crystal & space group & case & measured & theory & remark & result \\
\hline
cubic Y$_3$Au$_3$Sb$_4$ & I$\bar{4}$3d & (001)-plane biaxial strain: +2.4% & - & HSE06@PBE & - & computed E$_g$^dir 1.006 eV \\
monoclinic BaNCTeCl & P2$_1$/m & (100)-plane biaxial strain: +1.2% & - & mBJ & doubtful & harmonic average of the effective mass of holes over crystal directions 2.117 m₀ \\
CuNi6Al & P4/mmm & - & - & DFT-PBE & - & magnetic moment per atom 0.28 μB per atom \\
cubic Cs$_2$TlAsBr$_6$ & Fm$\bar{3}$m & - & - & DFT-PBE & - & computed E$_g$^dir 1.260 eV \\
CoMnP & P-62m & started as Amm2 & - & DFT-PBE & doubtful: it includes the strain energy of another functional's geometry & formation energy -0.58 eV per atom \\
ferroelectric lithium tantalate & R3c & - & a = 5.154, c = 13.784 Å (rhombohedral R3c), density 7.45 g/cm³ (trigonal, single crystal, 298 K) & DFT-PBEsol & - & a-axis length 5.144 angstrom; lattice parameter c 13.78 angstrom; theoretical density 7.442 g/cm3; average nearest-neighbor distance 1.945 angstrom; minimum Ta–neighbor distance d$_{min}$ 1.922 angstrom \\
tetragonal potassium hexabromostannate & - & - & K2SnBr6 (phase not stated): formation enthalpy -1218 kJ/mol (298 K) & DFT (r2SCAN) & - & formation energy -1.48 eV per atom \\
AuCrTe2 & P-3m1 & - & - & DFT-PBEsol & - & cell volume per atom 22.7 Å^3/atom \\
ZrSiC2 & P63mc & +2% biaxial strain in the (0001) plane & - & DFT (LDA) & - & computed electronic band gap 0.87 eV \\
GeO2 & C2221 & - & GeO2 (rutile, P42/mnm): highest zone-centre phonon 870 cm⁻¹ (single crystal, nonpolarized backscattering Raman) & DFT-PBEsol & without LO-TO splitting & ω$_{max}$(Γ) 1030 cm-1 \\
InGa2N2As & P3m1 & - & - & RPBE & - & D(E) averaged from about 0.2 eV below to about 0.2 eV above E$_F$ 0.086 states/eV per atom \\
TiNbO4 & I-4m2 & +1.6% uniaxial strain along [110] & - & TPSS & - & D(E) averaged from about 0.2 eV below to about 0.2 eV above E$_F$ 0.516 states/eV per atom; spin polarization ratio near the Fermi energy 72.86 %; max. atomic spin moment m$_s$ 0.471 μB \\
SnSiO4 & Cmmm & -3% biaxial strain in the (001) plane & - & PET-OMat-S (machine-learned potential) & - & energy difference ΔE with respect to the unstrained lattice 23.64 meV atom⁻¹; mean in-plane stress (negative in compression) -12.97 GPa \\
PbSb$_2$Te$_4$ & - & ultrathin sheet & - & HSE03 & - & computed electronic band gap 1.03 eV \\
hexagonal AlB$_5$N$_6$ & P$\bar{6}$2m & uniaxial strain ε = +3% along [1$\bar{1}$00] & - & GFN1-xTB (tight binding) & - & energy difference ΔE with respect to the unstrained lattice 14.83 meV atom⁻¹; tension-positive uniaxial stress 15.36 GPa \\
Mn2SeTe & Cm & +1% biaxial strain in the (010) plane & - & DFT-PBEsol & - & a-axis length 7.219 angstrom; b lattice parameter 4.177 angstrom; lattice parameter c 7.130 angstrom; theoretical density 5.114 g/cm3; average nearest-neighbor distance 2.508 angstrom; shortest Te–neighbor distance in the first coordination shell 2.646 angstrom \\